First-principles data

Formula & Symmetry & experiment & Functional & Average volume per atom [Å3/atom] \\
\hline
W3Mo & Immm & - & EAM (force field) & 15.9 \\
zinc-blende CdSe & F-43m & CdSe (P63mc): volume 28.05 Å³/atom (diffraction) & revPBE+D3(BJ) & 28.4 \\
Au & Fm-3m & volume 16.88 Å³/atom (293 K, diffraction) & GGA-PBE & 18.2 \\
TiNbSi4 & F222 & - & GGA-PBE & 14.5 \\
Ga3AlN4 & Cm & - & GGA-PBEsol & 11.1 \\
Sr2ZnWO6 & Fm-3m & volume 12.59 Å³/atom (diffraction) & LDA & 12.1 \\
Sc4In2GaAlN8 & Cm & - & GGA-PBEsol & 11.0 \\
InGaBi2 & P3m1 & - & PET-OMAD-S (machine-learned potential) & 34.8 \\
Be3ZnO4 & Amm2 & - & MACE-MPA-0 (machine-learned potential) & 8.7 \\
Li2TaNbO6 & R3 & - & GGA-PBEsol & 10.6 \\
LuF3 & P-3m1 & - & PET-MAD-S 1.6 (machine-learned potential) & 13.7 \\
Ruddlesden-Popper Sr2MoO4 & - & - & PET-MAD-S 1.6 (machine-learned potential) & 14.0 \\
rocksalt BaSe & Fm-3m & volume 35.94 Å³/atom (diffraction) & PBEsol+D3 & 34.6 \\
Si3Ge & Cc & - & LDA & 18.5 \\
In2GaAlSe4S2 & P1 & - & r²SCAN & 22.2 \\
rock-salt SnTe & Fm-3m & volume 31.55 Å³/atom (diffraction) & GGA-PBE & 32.9 \\
Sn3SeS5 & R3 & - & PET-OMAD-S+D3(BJ) (machine-learned potential) & 21.5 \\
Ca2N & R-3m & volume 24.02 Å³/atom (298 K, diffraction) & GGA-PBE & 24.1 \\
Ta3Ge5Si & C2 & - & PET-OMAD-S (machine-learned potential) & 15.6 \\
GeSnO4 & P21/c & - & GGA-PBE & 11.1 \\
CoPtSi2 & Pmc21 & - & r²SCAN & 13.2 \\
Co2SiO4 & Fd-3m & Co2SiO4 (Pnma): volume 10.54 Å³/atom (diffraction) & GGA-PBE & 9.7 \\
Hf2SiGeO8 & Immm & - & MACE-MPA-0 (machine-learned potential) & 10.7 \\
Hf2TiS6 & P-1 & - & r2SCAN+D3(BJ) & 21.2 \\
InAl4Sb5 & Cm & - & PET-OMat-S (machine-learned potential) & 31.4 \\
K4AgAuSbAs & Cm & - & vdW-DF-C09 & 29.8 \\
LaYSc2O6 & Cm & - & LDA & 12.7 \\
Li2ScBiS4 & C2/m & - & MACE-MPA-0 (machine-learned potential) & 20.0 \\
ZnGeHfSnO6 & R3 & - & MACE-MPA-0 (machine-learned potential) & 12.7 \\
ZnSiBi2 & I-42d & - & SevenNet-0 (machine-learned potential) & 31.5 \\
alpha-quartz GeO2 & P3221 & volume 13.53 Å³/atom (diffraction) & LDA & 12.4 \\
HgMg2SeTe2 & Imm2 & - & PET-MAD-S 1.6+D3(BJ) (machine-learned potential) & 31.4 \\